crystal & space group & case & theory & remark & result & lab value \\
\hline
Cs₃K₇Zn₄Sn₄Te₁₇ & R3m, no. 160 & - & r2SCAN+rVV10 & - & mass per unit volume 4.26 g/cc; decomposition energy (negative if stable) 26 meV per atom; cohesive energy of the solid 2.86 eV atom⁻¹ & - \\
Eu₂FeH₆ & Fm-3m, no. 225 & - & HSE06 & - & calculated Eg (direct) 2.20 eV & - \\
NaLiMo₂O₂Br₂F₈ & P-1, no. 2 & - & G0W0 with the Bethe-Salpeter equation (from r2SCAN) & - & lowest direct exciton energy (G0W0+BSE) 1.37 eV; lowest singlet exciton binding energy based on G0W0 quasiparticle energies 2.17 eV & - \\
Ca₂Sn₃O₈ & R-3m, no. 166 & - & r2SCAN+rVV10 & - & net spin moment 0.00 μB per atom & - \\
ScV₃O₉ & C2/c, no. 15 & - & r2SCAN+rVV10 & - & atomic volume 16.0 Å³ per atom & - \\
CaSnN₂ & R-3m, no. 166 & - & r2SCAN+rVV10 & - & bulk modulus B 162 GPa & - \\
PbCdSiTe₄ & Fdd2, no. 43 & temperature: 300 & Boltzmann equation in PET-MAD, on a structure that the potential relaxed and DFT didn't & - & off-diagonal fraction κOD/κL at 300 K (phonon Boltzmann transport, MLFF) 41.45 %; 4ph share of the total scattering rate of heat-carrying phonons at 300 K (phonon BTE with an ML potential) 15.2 %; phonon mean-free-path at a normalised accumulated thermal conductivity of 0.5 at 300 K (Peierls–Boltzmann equation, ML interatomic potential) 42.9 nm; phonon thermal conductivity along a at 300 K from the BTE with MLIP force constants 0.25 W m-1 K-1; κL along b at 300 K (BTE, MLIP) 0.27 W m-1 K-1; phonon thermal conductivity along the c axis at 300 K from the BTE with an ML potential 0.33 W m-1 K-1 & - \\
Nb₂MoAl & P4₂/mmc, no. 131 & - & r2SCAN & - & shear modulus G 68 GPa; E 182 GPa & - \\
Fe₃CoSi₄(02-21) surface & P3, no. 143 & - & PBEsol & - & surface energy γ 2.71 J/m2 & - \\
LiTlS₂ & I-42d, no. 122 & - & r2SCAN+rVV10 & - & atomic volume 23.3 Å³ per atom & - \\
Na₁₄Cu₇Ti₅Sn₂O₂₈ & P2/m, no. 10 & - & derived from displacements and Berry phases for the dielectric response (r2SCAN+U) & - & wavenumber of the lowest infrared-active vibration 58 1/cm & - \\
RbMnN₂ & Fd-3m, no. 227 & - & anisotropic Eliashberg theory in r2SCAN & - & anisotropic Eliashberg Tc (r2SCAN, with any spin-orbit correction) 15.0 K & - \\
ordered SnAs₀.₅P₀.₅ & R3m, no. 160 & - & HSE06 & - & enthalpy of formation 0.00 eV atom⁻¹ & - \\
ScMgB₄ & Immm, no. 71 & spin-orbit: if heavy & phonons alone in r2SCAN, at 300 K & - & phonon-limited electrical resistivity at 300 K 24.09 micro-ohm cm; conduction-electron mean free path at 300 K calculated with r2SCAN plus any correction for spin-orbit interaction 11.5 nm & - \\
theta-Al2O3 & C2/m & - & r2SCAN & without LO-TO splitting & highest phonon wavenumber at q = 0 (without LO–TO splitting) 843 1/cm & Al2O3 (corundum, R-3c): highest zone-centre phonon 751 cm⁻¹ (ceramic, Raman backscattering) \\
Gd₃Y₁₃O₂₄ & P1, no. 1 & - & HSE06 & - & calculated Eg (direct) 5.54 eV & - \\
WBO₃ & C2/c, no. 15 & - & r2SCAN & - & shear modulus G 193 GPa; E 477 GPa & - \\
Ac₈Sn₄O₃ & Pmm2, no. 25 & - & r2SCAN & - & net spin moment 0.00 μB per atom & - \\
CuAlGe2N4 & Pc & - & r2SCAN+rVV10 & - & enthalpy of formation -0.50 eV atom⁻¹ & - \\
CdAlSbTe & Pmn21 & - & DD-RSH-CAM with spin-orbit coupling & - & calculated DD-RSH-CAM minimum direct gap minus fundamental gap 0.00 eV & - \\
Li₂Cd₃GeTe₃Se₂S & P1, no. 1 & - & r2SCAN+rVV10 & - & bulk modulus B 32 GPa & - \\
CuCr5S8 & F-43m & - & r2SCAN & - & largest atomic magnetic moment 3.05 μ_B; saturation magnetization 0.71 T; spin polarization ratio at the Fermi energy (absolute value) 100 %; min(E_non-FM) − EFM 30 meV per magnetic atom & - \\
CuHg₂GaTe₄ & Pmn2₁, no. 31 & - & r2SCAN+rVV10 & - & atomic volume 30.6 Å³ per atom & - \\
WMoO6 & P21/c & - & HSE06 & - & calculated band gap Eg 2.87 eV & - \\